Computed values

r2SCAN meta-GGA run on MgHg5S2Te4 (No. 156), biaxially strained by +2.4% in the (0001) plane finished: lattice constant a = 4.600 Å, c-axis lattice parameter = 21.54 Å, density = 6.738 g/cc, mean NN distance = 2.729 Å, shortest bond length from Te to its first coordination sphere = 2.792 Å, maximum distance from Te to its first-shell neighbors = 2.858 Å
DFT (PBEsol) run on Sn2Te2Se (Cmc21), -2.25% uniaxial strain along [100] finished: lattice constant a = 4.052 Å, lattice constant b = 23.94 Å, c-axis lattice parameter = 5.959 Å, density = 6.569 g/cc, mean NN distance = 2.907 Å, shortest bond length from Se to its first coordination sphere = 2.783 Å
HSE06+D3 run on silicon monotelluride (No. 5), under uniaxial strain of +0.5% in the [100] direction finished: lattice constant a = 8.784 Å, lattice constant b = 4.067 Å, c-axis lattice parameter = 7.399 Å, density = 4.152 g/cc, mean NN distance = 2.451 Å, shortest bond length from Te to its first coordination sphere = 2.523 Å
HSE06 hybrid DFT run on zinc indium tin oxide ZnIn2SnO6 (No. 146) finished: lattice constant a = 5.398 Å, c-axis lattice parameter = 14.38 Å, density = 7.001 g/cc, mean NN distance = 2.054 Å
r2SCAN+D3(BJ) run on C6N6S3 (No. 4), 2 GPa finished: lattice constant a = 4.686 Å, lattice constant b = 9.503 Å, c-axis lattice parameter = 9.776 Å, density = 1.988 g/cc, mean NN distance = 1.343 Å, average first-shell bond length around the S site = 1.648 Å
r2SCAN+rVV10 run on Tl3NbP2Cl2 (No. 42) finished: lattice constant a = 10.52 Å, lattice constant b = 11.50 Å, c-axis lattice parameter = 7.707 Å, density = 5.975 g/cc, mean NN distance = 2.592 Å
r2SCAN+D3(BJ) run on zirconium pentatelluride (No. 63), biaxially strained by -3% in the (001) plane finished: lattice constant a = 3.896 Å, lattice constant b = 14.30 Å, c-axis lattice parameter = 13.88 Å, density = 6.265 g/cc, mean NN distance = 2.871 Å, shortest bond length from Te to its first coordination sphere = 2.763 Å [experiment: ZrTe5 (orthorhombic Cmcm): a = 3.98, b = 14.5, c = 13.72 Å (earlier experimental structure determination, on the paper's own axes); unstrained ZrTe5 (Cmcm): density 6.102 g/cm³ (X-ray lattice constants)]
r2SCAN meta-GGA run on Nb-Cr-Pt compound NbCrPt14 (No. 2) finished: lattice constant a = 4.834 Å, lattice constant b = 7.352 Å, c-axis lattice parameter = 7.378 Å, density = 19.54 g/cc, mean NN distance = 2.740 Å